Calculated properties

Within PBEsol, WPt<sub>8</sub> [I4/mmm] is found to have an average volume per atom of 15 A^3/atom.

Within HSE06, a (110)-oriented Au<sub>5</sub>Zn<sub>2</sub> surface [C2/c] (9.1 Å thick film) is found to have a D(E) averaged from about 0.2 eV below to about 0.2 eV above E<sub>F</sub> of 0.249 states/eV per atom.

a (110)-oriented Mg<sub>5</sub>Zn surface [P4/mmm] (6.7 Å thick film) was studied in PBEsol, where its γ<sub>surf</sub> equals 0.8 J/m².

A neutral vacant Mg site (Va<sub>Mg</sub>) (site 1 of 2) in Mg<sub>3</sub>NiO<sub>4</sub> [Cmmm] (supercell size: 32 atoms) was studied in HSE06, where its theoretical energy separation between the highest filled and lowest empty states equals 0.214 eV, its cell spin magnetic moment equals 6 μ_B and its largest single-site spin moment (m<sub>max</sub>) equals 1.683 μ_B.

Within r2SCAN, neutral Y on the Fe site (Y<sub>Fe</sub>) in Y<sub>2</sub>Fe<sub>3</sub>Al [P6<sub>3</sub>/mmc] (36 atoms per supercell, pure elements as reference) (remark: doubtful) is found to have an E<sub>f</sub> of 0.8 eV.

A neutral Ir vacancy (site 2 of 3) in Ir3RhAl6 [P3m1] (30-atom cell, from the pure elements) was studied in LDA (remark: doubtful: it includes the strain energy of another functional's geometry), where its E<sub>f</sub> equals 1.7 eV.

post-perovskite MgGeO3 [Cmcm] was studied in mTASK, where its theoretical largest spacing between adjacent energy levels near the Fermi level equals 4.960 eV and its theoretical energy separation between the highest filled and lowest empty states equals 4.960 eV. Experimentally, MgGeO3 (Pbca) has an optical gap of 5.68 eV (polycrystal, 295 K, diffuse reflectance).

Within PET-OMAD-S+D3(BJ) (machine-learned potential), the (100) surface of Cd2Zn3S2Se3 [Imm2] (4.0 Å film) is found to have a γ<sub>surf</sub> of 0.6 J/m².

Within r²SCAN+rVV10, a Pt-for-Cu substitution (Pt<sub>Cu</sub>) in CuSiO<sub>3</sub> [Pmma] (1 out of 6) (remark: not the ground state) is found to have a substitutional energy of 1.7 eV.

A (10-11) thin film of AgCu<sub>2</sub>Sn<sub>4</sub> (thickness ≈ 7 Å, indices referred to the ordered cell) was studied in HSE06, where its theoretical band gap equals 0.0 eV.

Within LAK, Y3ScO6 [R-3] is found to have a median energy of optical transitions of 9.190 eV.

Within PBEsol+SOC, a neutral vacant Mo site (Va<sub>Mo</sub>) in Rb<sub>2</sub>MoBr<sub>5</sub>I [I4mm] (supercell size: 36 atoms) is found to have a D(E) averaged from about 0.4 eV below to about 0.4 eV above E<sub>F</sub> of 0.358 states/eV per atom, a cell spin magnetic moment of 5.986 μ_B, a largest single-site spin moment (m<sub>max</sub>) of 1.687 μ_B and a magnitude of the largest atomic orbital magnetic moment of 0.156 μ_B.

Within HISS+SOC, the (100) surface of CdSnZn2Te4 [I-4] (13.0 Å film) (remark: doubtful: the cells may differ in a second way, such as a distortion that only some of them made, so their differences needn't come from the stated change) is found to have a theoretical band gap of 1.4 eV.

The (11-20) surface of InMnVF6 [P312] (8.2 Å film) was studied in PBEsol, where its largest single-site spin moment (m<sub>max</sub>) equals 4.356 μ_B.

A neutral vacant C site (Va<sub>C</sub>) (next to 2 Hf, 3 Ta and 1 V) in HfTa<sub>4</sub>VC<sub>4</sub> [P2/m] (30 atoms per supercell, pure elements as reference) was studied in HSE06 (remark: doubtful: it includes the strain energy of another functional's geometry), where its E<sub>f</sub> equals 2.3 eV.

Within r2SCAN, a Mo-for-Nb substitution (Mo<sub>Nb</sub>) in Hf<sub>2</sub>ZrNbN<sub>4</sub> [Pmm2] (1 out of 4) is found to have a D(E) averaged from about 0.4 eV below to about 0.4 eV above E<sub>F</sub> of 0.324 states/eV per atom.

Within vdW-DF-cx, PbSn2HgTe4 [P2/m] is found to have a D(E) averaged from about 0.4 eV below to about 0.4 eV above E<sub>F</sub> of 0.373 states/eV per atom.

Ba<sub>3</sub>Ca<sub>3</sub>As<sub>4</sub>P<sub>2</sub> [R32] was studied in evGW@r²SCAN, where its theoretical band gap equals 1.1 eV.

chalcopyrite CdGeAs<sub>2</sub> [I-42d] was studied in HSE06, where its median energy of optical transitions equals 3.668 eV.

Within HISS, Sr<sub>3</sub>In<sub>4</sub>Al<sub>2</sub> [C2/m] is found to have a theoretical band gap of 0.0 eV.

Within MACE-MPA-0 (machine-learned potential), a neutral vacant Al site (Va<sub>Al</sub>) (site 3 of 4) in BaCa<sub>3</sub>Al<sub>8</sub> [R3m] (48 atoms per supercell, pure elements as reference) is found to have an E<sub>f</sub> of 1.2 eV.

Within r2SCAN, a (11-20)-oriented RbScHgBr<sub>6</sub> surface [P312] (3.5 Å thick film) is found to have an ionization potential (IP) of 7.1 eV.

a (100)-oriented Sn<sub>5</sub>SSe<sub>4</sub> surface [I4/mmm] (8.4 Å thick film) was studied in HSE06, where its theoretical direct band gap equals 1.189 eV.

a (110)-oriented WPt<sub>4</sub> surface [I4/m] (13.2 Å thick film) was studied in r2SCAN, where its γ<sub>surf</sub> equals 2.4 J/m².